Calculated properties

crystal	symmetry	expt.	theory	cell volume per atom [Å^3/atom]
HgF	I4/mmm	volume = 18.25 Å³/atom (diffraction)	optB86b-vdW	19
Au₂Sc	I4/mmm	-	PBE0	18
monoclinic CuO	C2/c	volume = 10.13 Å³/atom (diffraction)	optB86b-vdW	11
Pt₂Gd	Fd-3m	volume = 18.54 Å³/atom (diffraction)	rev-vdW-DF2	19